Simulation summary

crystal & symmetry & case & functional & remark & result & experiment \\
\hline
TiSe$_{2}$O$_{6}$ & P2$_{1}$/c & Sb at the Ti position, 1/4 substitution & DFT-PBEsol & - & net μ$_{spin}$ per cell 1 μB; maximum local spin moment 0.207 μB & - \\
(100) TiNbO$_{4}$ surface & I$\bar{4}$m2 & slab thickness = 5.9 Å & DFT-r2SCAN & - & net magnetic moment μ 0.06 Bohr magnetons per atom & - \\
Pb$_{2}$SSe & R$\bar{3}$m & neutral Se vacancy, 28-atom cell, chemical potentials of the pure elements & DFT-PBE & doubtful & E$_{f}$ 1.91 eV & - \\
MnBi$_{2}$Se$_{2}$Te$_{2}$ & R3m & 2D sheet, thickness of 2 layers & DFT (LDA) & doubtful & conduction band minimum below the vacuum level 4.10 eV & - \\
rock-salt RbH & Fm$\bar{3}$m & - & DFT (LDA) & - & volume 24.4 Å^3/atom & volume = 27.35 Å³/atom (298 K, diffraction) \\
In$_{3}$GaP$_{4}$ & P$\bar{4}$3m & - & DFT (LDA) & doubtful: it includes the strain energy of another functional's geometry & formation energy referenced to the F$\bar{4}$3m phases of InP and GaP 16.59 meV per atom & - \\
Ca$_{6}$As$_{3}$BrCl$_{2}$ & P31m & - & DFT-PBEsol & - & Hill-averaged shear modulus G$_{H}$ 8.99 GPa; Young's modulus E in the Hill approximation 24.87 GPa; ω$_{max}$(Γ) of the simulation cell 246.0 1/cm; formation energy referenced to the P3m1 phases of Ca$_{2}$AsCl and Ca$_{2}$AsBr 2.035 meV per atom; Voigt-Reuss-Hill Poisson ratio ν$_{VRH}$ 0.384 & - \\
HfZr3O8 & Amm2 & neutral Hf-on-Zr antisite (site 2 of 2), 24-atom cell, from the pure elements & DFT-PBE & doubtful & E$_{f}$ -0.27 eV & - \\
SrCaTiSnO$_{6}$ & Pmmm & - & BLYP & - & volume 13.4 Å^3/atom & - \\
ZrCuInBi & P4/nmm & (100) surface, 6.3 Å film & DFT-PBE & - & average distance from each atom to its closest neighbor 2.871 Å; film thickness (nucleus to nucleus) 4.659 Å; shortest interatomic distance d$_{min}$ 2.704 Å & - \\
Mg$_{3}$Cu$_{5}$ & Amm2 & - & EAM (force field) & - & lowest ω$_{opt}$(Γ) (< 0 if imaginary) 77.40 1/cm & - \\
TaNbRu$_{2}$ & P4/mmm & - & DFT-PBE & - & E$_{f}$ -0.27 eV atom⁻¹ & - \\
HfSiC2 & R3m & (11-20) surface, 6.6 Å film & HSE06@PBE & - & IP 4.21 eV & - \\
CdSnSb2 & R3m & (11-20) surface, 9.3 Å film & DFT-PBE & - & conduction band minimum below the vacuum level 4.43 eV & - \\
zinc-blende HgSe & - & - & DFT-PBE & - & bulk elastic modulus 43 GPa & bulk modulus = 51.6 GPa (zinc blende, high-pressure elastic constant measurement) \\
(110) β-GaN surface & - & slab thickness = 11.1 Å & DFT-PBE & doubtful: it includes the strain energy of another functional's geometry & surface formation energy 2.02 J/m2 & - \\
HfTiO4 & P21/m & N substituting for O (site 1 of 4), 1 in 16 & DFT-PBEsol & - & net μ$_{spin}$ per cell 1 μB; maximum local spin moment 0.535 μB & - \\
AlCu & P4/mmm & - & EAM (force field) & doubtful: the cell and its end members may not have kept one structure & ΔH$_{mix}$ from the Fm$\bar{3}$m end members Cu and Al -255.4 meV per atom & - \\
Hf$_{3}$Se$_{5}$S & - & 2D sheet & revPBE & doubtful: it includes the strain energy of another functional's geometry & enthalpy of mixing from the two-dimensional end members HfSe$_{2}$ and HfS$_{2}$ of the same structure type 0.048 meV per atom & - \\
(010) AgTlTe surface & Pnma & slab thickness = 9.9 Å & DFT-PBE & doubtful: the cells may differ in a second way, such as a distortion that only some of them made, so their differences needn't come from the stated change & IP 4.73 eV & - \\
Zr$_{2}$TiNb$_{3}$ & P$\bar{6}$m2 & - & DFT-r2SCAN & - & electronic DOS in a window of about ±0.4 eV centered on the Fermi energy 1.247 states/eV per atom & - \\
TiW$_{7}$ & Cmmm & - & DFT (LDA) & - & electronic DOS in a window of about ±0.4 eV centered on the Fermi energy 0.583 states/eV per atom & - \\
PdInSn$_{2}$ & P$\bar{3}$m1 & - & DFT-PBEsol & - & volume 23.7 Å^3/atom & - \\
Ga7AlP8 & P-4m2 & C substituting for P (site 4 of 4), 12.5% C & DFT-r2SCAN & - & computed maximum gap around the Fermi energy 1.339 eV; computed HOMO-LUMO energy gap ΔE$_{HL}$ 0.000 eV & - \\